{"compound": "η-Mn3N2", "space_group": "I4/mmm", "system": "-2.4% [001] uniaxial strain", "method": "MS-B86bl", "net magnetic moment μ [μB/atom]": 0.00}
{"compound": "open-framework Si (Si24)", "system": "+1.6% [010] uniaxial strain", "method": "SevenNet-l3i5 (machine-learned potential)", "lowest q = 0 optical phonon frequency ν_opt (minus sign if imaginary) [cm^-1]": 58.79}
{"compound": "NaCaAt3", "space_group": "P63/mmc", "method": "PET-MAD-S 1.6 (machine-learned potential)", "formation energy [eV atom⁻¹]": -1.43}
{"compound": "Y2Ir2In", "space_group": "Immm", "method": "r2SCAN", "theoretical energy gap [eV]": 0.00}
{"compound": "ScSb", "space_group": "P63/mmc", "method": "LDA", "atomic volume [A^3/atom]": 24.4, "experimental value": "ScSb (Fm-3m): volume = 25.05 Å³/atom (diffraction)"}
{"compound": "NaCdP", "space_group": "P4/nmm", "method": "LDA", "lowest q = 0 optical phonon frequency ν_opt (minus sign if imaginary) [cm^-1]": 89.91}
{"compound": "LaYTe2N6", "space_group": "Amm2", "method": "r2SCAN", "volumetric mass density [g/cm³]": 6.151, "mean distance to the closest neighbouring atom [angstrom]": 2.040, "unit cell dimension a [angstrom]": 6.314, "cell length b [angstrom]": 3.458, "c lattice constant [angstrom]": 14.02, "average nearest-neighbor distance at the 4-coordinate Te site [angstrom]": 1.975}
{"compound": "MgCd2S3", "space_group": "P-3m1", "system": "(0001)-plane biaxial strain: -0.5%", "method": "LDA", "atomic volume [A^3/atom]": 18.4}
{"compound": "W2CoIr3", "space_group": "R-3m", "method": "r2SCAN", "remark": "not the ground state; doubtful", "lowest q = 0 optical phonon frequency ν_opt (minus sign if imaginary) [cm^-1]": -101.1}
{"compound": "MgPd2Zn", "space_group": "P4/mmm", "method": "LDA", "atomic volume [A^3/atom]": 14.2}
{"compound": "CsRbLi4Br6", "space_group": "C2/m", "system": "fixed CsRbLi4Cl6 cell", "method": "r2SCAN", "orientationally averaged electronic relative permittivity εr,∞": 3.102, "long-wavelength index of refraction (isotropic average)": 1.761}
{"compound": "AlBNAs", "space_group": "Pmm2", "method": "LDA", "DOS near EF (about ±0.2 eV) [states/eV per atom]": 0.202, "average vF [10⁵ m/s]": 8.034}